Q: What does DFT-HSE06 give for tetragonal LiMg2AuAs2 in I-42d, No. 122?
A: The volume is 19.8 Å³ per atom.

Task: estimate the DFT-r2SCAN result for triclinic Sr2CaHf2Ta2O12 in P1, No. 1.
Answer: volume 13.4 Å³ per atom

Task: estimate the DFT-r2SCAN result for tetragonal Zr5Al2SiN in I4/mcm, No. 140.
Answer: volume 18.9 Å³ per atom

Q: What does DFT-HSE06 give for cubic Li2Pb2O3 in I2_13, No. 199?
A: The volume is 16.4 Å³ per atom.

Q: What does DFT-r2SCAN give for K6Ta3Nb3O12(BO3)4 in Pmc21?
A: The volume is 13.2 Å³ per atom.

Task: estimate the DFT-r2SCAN result for cubic Ni2GaO4 in Fd-3m, No. 227.
Answer: volume 9.8 Å³ per atom

Task: estimate the DFT-r2SCAN result for tetragonal Fe3Ni2 in I4/mmm, No. 139.
Answer: volume 11.3 Å³ per atom

Task: estimate the r2SCAN+rVV10 result for 1T'-TaTe2.
Answer: volume 26.7 Å³ per atom
Experimentally, TaTe2 (C2/m) has a volume of 26.32 Å³/atom (diffraction).

Task: estimate the DFT-PBEsol result for CaAlTiN3 in Cc.
Answer: volume 12.9 Å³ per atom

Q: What does DFT-HSE06 give for Bi4Ta9Nb3S24 in P-62m?
A: The volume is 20.5 Å³ per atom.

Q: What does r2SCAN+U give for monoclinic InV3O9 in C2/c, No. 15?
A: The volume is 16.7 Å³ per atom.

Task: estimate the DFT-r2SCAN result for Hf3ZrB4 in Pmm2.
Answer: volume 13.1 Å³ per atom

Task: estimate the r2SCAN+rVV10 result for monoclinic MgTe9 in C2, No. 5.
Answer: volume 33.3 Å³ per atom

Q: What does DFT-r2SCAN give for orthorhombic Ti3BeB5 in Pmma, No. 51?
A: The volume is 8.9 Å³ per atom.

Q: What does r2SCAN+rVV10 give for SmHgW2O8 in P-1?
A: The volume is 15.5 Å³ per atom.

Q: What does DFT-HSE06 give for orthorhombic PbAl2S4 in Cccm, No. 66?
A: The volume is 23.3 Å³ per atom.